{"compound": "CuV2O4", "space_group": "Fd-3m", "method": "DFT (r2SCAN)", "remark": "not the ground state; without LO-TO splitting", "highest-frequency Γ mode without LO–TO splitting [cm-1]": 624}
{"compound": "Sc4PdNi2Cu", "space_group": "R-3m", "system": "+1% biaxial strain in the (10-10) plane", "method": "vdW-DF-C09", "DOS within ~0.2 eV of EF [states/eV per atom]": 0.664, "E(ε) − E(0) [meV per atom]": 1.895, "mean in-plane stress σ∥ (positive = tensile) [GPa]": 1.948}
{"compound": "YFe2P2", "space_group": "I4/mmm", "method": "DFT (PBEsol)", "E_f [eV/atom]": -1.2}
{"compound": "Cu3Mg2P", "space_group": "#166", "method": "MACE-MPA-0 (machine-learned potential)", "K0 [GPa]": 88}
{"compound": "SnAuAg", "space_group": "#216", "method": "DFT (r2SCAN)", "remark": "without LO-TO splitting", "highest-frequency Γ mode without LO–TO splitting [cm-1]": 135}
{"compound": "InAl3As4", "space_group": "Cm", "method": "hybrid DFT (HSE06)", "volume per atom [Å³/atom]": 24}
{"compound": "ZnAgAu2", "space_group": "#12", "method": "DFT (LDA)", "theoretical energy gap [eV]": 0.0}
{"compound": "Ni6AlSi", "space_group": "P4/mmm", "method": "DFT (r2SCAN)", "unit cell dimension a [angstrom]": 3.497, "c lattice constant [angstrom]": 6.986, "ρ [g/cc]": 7.917, "nearest-neighbor distance averaged over all atoms [angstrom]": 2.446}
{"compound": "SrIn2O4", "space_group": "Pnma", "experimental value": "a = 9.809, b = 3.265, c = 11.449 Å (diffraction, on the paper's own axes)", "method": "hybrid DFT (HSE06)", "ρ [g/cc]": 6.837, "nearest-neighbor distance averaged over all atoms [angstrom]": 2.219, "unit cell dimension a [angstrom]": 9.844, "b lattice parameter [angstrom]": 3.269, "c lattice constant [angstrom]": 11.51, "average of the 6 shortest interatomic distances from the In site [angstrom]": 2.199}
{"compound": "NbFr2SeCl5", "space_group": "#107", "method": "DFT (PBEsol)", "E_f [eV/atom]": -1.6}
{"compound": "W4MoC5", "space_group": "Amm2", "method": "HSEsol", "theoretical energy gap [eV]": 0.0}
{"compound": "Au2SnGeAs2", "space_group": "P1", "method": "DFT (PBEsol)", "theoretical energy gap [eV]": 0.0}
{"compound": "Rh3Nb", "space_group": "#221", "system": "ε_biax = -3% in the (111) plane, all other strains zero", "method": "HISS", "theoretical energy gap [eV]": 0.0}
{"compound": "MgZr3", "space_group": "I4/mmm", "method": "hybrid DFT (HSE06)", "remark": "without LO-TO splitting", "highest-frequency Γ mode without LO–TO splitting [cm-1]": 264}
{"compound": "PtIr3Mo4", "space_group": "#42", "method": "DFT (r2SCAN)", "unit cell dimension a [angstrom]": 5.499, "b lattice parameter [angstrom]": 8.879, "c lattice constant [angstrom]": 9.705, "ρ [g/cc]": 16.20, "nearest-neighbor distance averaged over all atoms [angstrom]": 2.718}
{"compound": "ordered CdS0.25Se0.75", "space_group": "#6", "system": "biaxially strained by +1.6% in the (001) plane", "method": "DFT (PBEsol)", "volume per atom [Å³/atom]": 28}